Calculated properties

Bi2O2Se (#139), +0.75% strain applied along the [100] axis
functional: LAK
remark: doubtful: the result may have an error that comes from the set-up or the analysis
electron band mass: 0.19 m_e
lab value: unstrained Bi2O2Se (I4/mmm): electron mass 0.37 m_e (along c)

ZrNbV2Ge2 (#99)
functional: PET-OMat-S (machine-learned potential)
lowest ω_opt(Γ) (< 0 if imaginary): 109.2 cm-1

ZrPdCuTl (F-43m)
functional: SevenNet-0 (machine-learned potential)
bulk elastic modulus: 135 GPa

Hf3VCo4 (#123), +1% (001) biaxial strain
functional: HSE
calculated E_gap: 0.00 eV

CdTe (#160)
functional: PBE0-1/3
second-order elastic constant C33: 71.61 GPa
second-order elastic constant C44: 12.95 GPa
Voigt-Reuss-Hill Poisson ratio ν_VRH: 0.338
polycrystalline longitudinal elastic wave velocity v_l: 3.295 km/s
polycrystalline transverse sound velocity: 1.631 km/s
elastic-constant Debye temperature T_D: 166.7 K
lab value: CdTe (F-43m): Poisson's ratio 0.4, Debye temperature 160 K (calorimetric, limit T to 0 K); CdTe (zincblende, F-43m): longitudinal speed of sound 3.35 km/s, transverse speed of sound 1.7 km/s (300 K)

SiH4 (I-43m)
functional: vdW-DF3-opt2
calculated direct band gap: 6.632 eV

Fe4PtPd3 (#123)
functional: GGA-PBEsol
calculated E_gap: 0.00 eV

ordered W0.25Mo0.75SSe0.5Te0.5 (#156), P3m1-type order, 4% pairs of dissimilar atoms
functional: r2SCAN+D3(BJ)
calculated density: 6.939 g/cm³
mean nearest-neighbor separation: 2.509 Å
unit-cell edge length a: 3.283 Å
unit-cell parameter c: 51.95 Å

HgMoO4 (#13)
functional: HSE
calculated direct band gap: 3.186 eV
optical transition energy (median): 6.380 eV

SnHg3Se4 (#139)
functional: PET-OMat-S (machine-learned potential)
volume per atom: 25.1 A^3/atom

Zr4CoGa3 (#25)
functional: LDA
calculated E_gap: 0.00 eV

Mg2PbSe2Te (#36)
functional: HSE
E_f: -1.00 eV/atom